crystal & space group & system & functional & result & measured \\
\hline
Fe₃Ir₂Co₃Ga₂ & P4mm, #99 & - & MACE-MPA-0 (machine-learned potential) & second-order elastic constant C44 118.7 GPa & - \\
diamond (C) & - & biaxially strained by +1% in the (111) plane & r2SCAN+D3(BJ) & cell volume per atom 5.7 Å^3/atom & unstrained C (Fd-3m): volume = 5.67 Å³/atom (313 K, diffraction) \\